compound	space group	functional	formation energy [eV/atom]	experiment
spinel cadmium indate	Fd-3m, no. 227	r2SCAN+D4	-1.74	-
wolframite indium tantalate	P2/c, no. 13	optB86b-vdW	-2.52	-
cotunnite-type strontium hydride	Pnma, no. 62	HSE06	-0.60	formation enthalpy -180.3 kJ/mol (298 K, standard enthalpy quoted from the National Bureau of Standards tables)
spinel CuRh2S4	Fd-3m	HSEsol	-0.66	-
ulexite (NaCaB5O6(OH)6·5H2O)	-	r2SCAN+D4	-1.75	-
Tl2Te	C2/c	SCAN	-0.29	formation enthalpy -19.2 kcal/mol, or -0.278 eV/atom (298 K)
A15 Zr3Au	-	PBEsol	-0.40	-
Zr5Sn3	P63/mcm, no. 193	HSE06	-0.68	formation enthalpy -0.7379 eV/atom (direct synthesis calorimetry)